Computed values

Formula	Symmetry	Case	Functional	Remark	Result	experiment
hexagonal H$_{4}$NF	P6$_{3}$mc	neutral vacant H site (site 1 of 2), supercell of 36 atoms	PBE	-	net spin moment of the cell 1.001 μB; largest spin moment on one atom 0.588 μB	-
ordered Mg$_{0.5}$Zn$_{0.5}$	-	thin (100)-oriented layer, approximately 8 Å in thickness, {11-20}-oriented with respect to the parent hexagonal axes	PBEsol	-	density of states within about 0.2 eV of the Fermi level 0.402 states/eV per atom	-
(11-20) rhombohedral ZrTaC$_{2}$ surface	R-3m	4.8 Å thick	PBEsol	-	surface energy 3.73 J/m²	-
zinc-blende Si$_{0.5}$Ge$_{0.5}$	-	-	PBEsol	-	shear modulus (Hill average) 56.30 GPa; Young's modulus (Hill average) 137.3 GPa; elastic constant C11 137.8 GPa; elastic constant C12 53.64 GPa; elastic constant C44 68.41 GPa; Poisson's ratio (Hill average) 0.220	-
CuPt-ordered Ga2PAs	R3m	neutral P vacancy, 28-atom cell	PBEsol	doubtful: the moment doesn't fit the electron count, so bands are partly filled on this k-mesh	net spin moment of the cell 0.676 μB; largest spin moment on one atom 0.049 μB	-
MgO2	Pa-3	-	LDA	-	calculated widest gap near the Fermi level 3.639 eV; calculated gap between filled and empty levels 3.639 eV	MgO2 (Pa-3): optical gap = 4.41 eV (nanostructure, UV-Vis absorption)
cubic Co$_{3}$Au	Pm-3m	-	LAK	doubtful: it includes the strain energy of another functional's geometry	energy of mixing from Au and Co in the Fm-3m structure 125.1 meV/atom	-
orthorhombic ZrO$_{2}$	Ccce	Nb-for-Zr substitution, biaxial ε$_{∥}$ = +1.5% on (110), doping level 1/8	PBE	-	net spin moment of the cell 1 μB	-
(10-10) rhombohedral AlCu surface	R-3m	7.1 Å thick	PET-OMat-S (machine-learned potential)	-	surface energy 1.04 J/m²	-
cubic Y$_{3}$ThN$_{4}$	Pm-3m	-	PBEsol	-	formation energy -1.80 eV per atom	-
rhombohedral GeS	R3m	-	PBEsol	-	lattice constant a 3.760 Å; lattice constant c 9.472 Å; density 4.496 g/cm³; mean distance to the nearest neighbour 2.556 Å; shortest distance between two atoms 2.556 Å	GeS (amorphous): density = 3.31 g/cm³ (freshly precipitated powder)
(001) C49 HfSi$_{2}$ surface	-	9.1 Å thick	r²SCAN	-	work function 4.42 eV	HfSi2 (Cmcm): work function = 4.51 eV (298 K)
trigonal ordered CdS$_{0.5}$Se$_{0.5}$	P3m1	-	HSE06@PBE	-	calculated band gap 1.46 eV	-
Mg2Fe2Cl2I5Br	-	sheet	r²SCAN	-	ionization potential 5.50 eV	-
orthorhombic Cd$_{2}$SbTaAs$_{4}$	Pmm2	S-for-As substitution (next to 2 Cd and 2 Sb), sublattice concentration 1/16	PET-MAD-S 1.6 (machine-learned potential)	-	substitution energy -0.87 eV	-
delta-TaNi$_{3}$	-	Hf-for-Ta substitution, sublattice concentration 1/8	PET-OMat-S (machine-learned potential)	-	substitution energy -0.45 eV	-